First-principles data

[DFT-PBEsol] cubic Ge1 Si7 in P-43m, under biaxial strain of +1.2% in the (001) plane: E_strained − E_unstrained = 2.932 meV/atom, mean in-plane normal stress in the tension-positive convention = 1.906 GPa
[GW (G₀W₀@PBE)] PbZnTe2 in P-4m2: calculated lowest direct bandgap = 1.777 eV
[PBE+U] Sr3MnNiO6 in C2/c: net magnetization = 0.5 μB/atom
[MACE-MPA-0 (machine-learned potential)] monoclinic As4 In5 P1 in Cm: θ_D^el = 225.1 K
[DFT-PBEsol] orthorhombic Nb1 O4 V1 in Cmmm, -1% [100] uniaxial strain: largest Nb–ligand distance in the first coordination shell = 2.006 Å, mean ε_trans = 0.202 %
[optB88-vdW] rhombohedral Fe1 Ga1 O3 in R32, under biaxial strain of +2.4% in the (11-20) plane (remark: not the ground state): largest atomic spin magnetic moment = 4.067 Bohr magnetons [expt.: unstrained Fe1 Ga1 O3 (Pna21): ordered moment 3.9 μB (for Fe, Fe1 site)]
[DFT-PBEsol] CdMgTe2 in P3m1, +0.8% biaxial strain in the (0001) plane: mean atomic volume = 34 Å³/atom
[GW (G₀W₀@PBE)] trigonal La1 O3 Sc1 in P3m1, at p = 16 GPa: calculated lowest direct bandgap = 5.719 eV [expt.: La1 O3 Sc1 (Pnma) at ambient pressure: band gap 6.0 eV (onset of optical conductivity)]
[r2SCANh] tetragonal Cl1 F1 Na2 in P4/mmm: calculated electronic band gap = 6.8 eV
[SevenNet-l3i5 (machine-learned potential)] rhombohedral Ag2 Cl3 in R-3c: mean atomic volume = 24 Å³/atom
[DFT-PBEsol] S1 Se7 Sn2 Zr2, ultrathin sheet, in-plane uniaxial ε = +2.4%, ⊥ shortest lattice translation: resulting in-plane strain in the transverse direction = -0.764 %
[mBJ] trigonal Hg1 Mg2 Te3 in P3m1: orientationally averaged effective hole mass (harmonic average) = 0.272 m0